{"compound": "BN", "space_group": "P-6m2, no. 187", "system": "-3% isotropic strain within the (0001) plane", "method": "PBE0@PBE", "calculated lowest direct band-gap energy E_dir [eV]": 6.780, "observed": "BN (hexagonal (h-BN), P63/mmc): smallest direct gap = 6.45 eV (film, doped, 300 K, photocurrent excitation spectroscopy)"}
{"compound": "wurtzite BP", "method": "B3LYP", "calculated lowest direct band-gap energy E_dir [eV]": 4.287, "observed": "BP (F-43m): smallest direct gap = 4.25 eV (film, photo- and electroreflectance)"}
{"compound": "antifluorite Na2Se", "system": "+1% isotropic strain within the (110) plane", "method": "HSE06@PBE", "calculated lowest direct band-gap energy E_dir [eV]": 2.860}
{"compound": "GaInN2", "space_group": "P3m1", "method": "vdW-DF-cx", "calculated lowest direct band-gap energy E_dir [eV]": 0.285, "observed": "In0.5Ga0.5N (alloy, wurtzite, P63mc): band gap = 1.75 eV (film, 295 K, optical absorption)"}